Simulation summary

rhombohedral RuMo in R3̄m / DFT-PBE / density of electronic states g(E) within roughly 0.2 eV on either side of the Fermi level 1.052 states/eV per atom / mean Fermi velocity ⟨vF⟩ 5.520 10⁵ m/s / direction-averaged Drude plasma frequency 8.480 eV / ab-plane unscreened plasma frequency 9.023 eV / c-axis Drude plasma frequency 7.274 eV / ⟨ρλ⟩ (orientational average) 4.754 10⁻¹⁶ Ω m²
alpha-quartz silica / rigid-ion Morse (force field) (remark: without LO-TO splitting) / top zone-centre optical mode 1052 cm^-1; vs measured: highest zone-centre phonon = 1157 cm⁻¹ (1.5 K, infrared reflectivity fit)
rock-salt lead telluride in Fm3̄m, +1.5% biaxial strain in the (001) plane, other dimensions held / DFT-PBEsol / lowest q = 0 optical phonon frequency ν_opt (minus sign if imaginary) 20.25 cm^-1
B4 zinc oxide / HSE06@PBE / calculated band-gap energy 2.57 eV; vs measured: band gap = 3.37 eV (wurtzite, bulk)
orthorhombic Li₂PdO₂ in Immm, -2.25% uniaxial strain along [010], other dimensions held / PBE0@PBE / calculated band-gap energy 3.80 eV
hexagonal CdS (cadmium sulfide) in P6₃mc / PBE+D3 / mean atomic volume 25.3 A^3/atom; vs measured: CdS (F-43m): volume = 24.81 Å³/atom (diffraction)
tetragonal ScInN₂ in P4/mmm, +2.4% shear strain between [001] and [110] / DFT-r2SCAN / calculated band-gap energy 0.97 eV
L12 LaPd3 in Pm-3m, -3.6% biaxial strain in the (001) plane / DFT-PBEsol / lowest q = 0 optical phonon frequency ν_opt (minus sign if imaginary) 93.82 cm^-1 / basal-plane ρe-ph at room temperature 7.242 micro-ohm cm / phonon contribution to the c-axis resistivity at room temperature 8.079 micro-ohm cm / λep 0.137 / electronic mean free path at room temperature 25.67 nm
tetragonal BeHgS₂ in P4̄m2 / GLLB-SC / electron effective mass m* 0.21 m0
zinc-blende AlP in F-43m, -0.8% biaxial strain in the (110) plane / GFN1-xTB (tight binding) / mean atomic volume 21.3 A^3/atom
rhombohedral Ga₂PAs in R3̄m / DFT-r2SCAN / density of electronic states g(E) within roughly 0.2 eV on either side of the Fermi level 0.458 states/eV per atom / mean Fermi velocity ⟨vF⟩ 8.052 10⁵ m/s
tetragonal SrPd₂Si₂ in I4/mmm / DFT-PBEsol (remark: without LO-TO splitting) / top zone-centre optical mode 314 cm^-1
tetragonal Cu₃TaS₄ (copper tantalum sulfide) in I4̄2m / DFT-PBEsol / electron effective mass m* 0.47 m0
orthorhombic HfNbB₄ in Pmmm / RPBE (remark: doubtful: it includes the strain energy of another functional's geometry) / mixing energy relative to HfB₂ and NbB₂ in the P6/mmm structure 4.62 meV/atom
monoclinic CaCd₂P₂ in C2/m / DFT-PBEsol / polycrystalline shear modulus in the Voigt-Reuss-Hill approximation 37.69 GPa / Young's modulus (Voigt–Reuss–Hill average) 94.44 GPa / Poisson's ratio from the Hill-averaged bulk and shear moduli 0.253 / longitudinal sound speed in the polycrystalline material 4.774 km/s / shear sound speed (polycrystalline) 2.745 km/s / elastic Debye temperature θD 325.4 K
half-Heusler HfNiSi / DFT-PBEsol / mass density 9.410 g cm⁻³ / mean nearest-neighbour distance 2.477 Å / a 5.721 Å / ⟨d⟩ from the Si site to its 4 NNs 2.477 Å
trigonal ScYGaN₃ in P3m1 / DFT-PBEsol (remark: without LO-TO splitting) / top zone-centre optical mode 612 cm^-1
SiGe in Pmma / GW (G₀W₀@PBE) / calculated Eg (direct) 1.076 eV
cubic In₃W in Fm3̄m / rSCAN (remark: doubtful: it includes the strain energy of another functional's geometry) / ΔE_mix vs. Im3̄m W and Im3̄m In 902.0 meV/atom
body-centered cubic lithium, at 1 GPa / DFT-PBE / mean atomic volume 19.0 A^3/atom; vs measured: Li (Im-3m) at ambient pressure: volume = 21.05 Å³/atom (20 K, diffraction)
CaPd2P2 in I4/mmm, on the lattice of SrPd2P2 / MS2 / density of electronic states g(E) within roughly 0.2 eV on either side of the Fermi level 0.372 states/eV per atom
cubic BaPb₃F₈ in Pm3̄m / DFT-PBEsol / longitudinal sound speed in the polycrystalline material 3.843 km/s / shear sound speed (polycrystalline) 1.846 km/s / elastic Debye temperature θD 237.6 K
L12 TiZn₃ / PET-OMat-S (machine-learned potential) (remark: without LO-TO splitting) / top zone-centre optical mode 251 cm^-1
hexagonal YAuO₂ in P6₃/mmc / PET-OMAD-S (machine-learned potential) / bulk modulus 121 GPa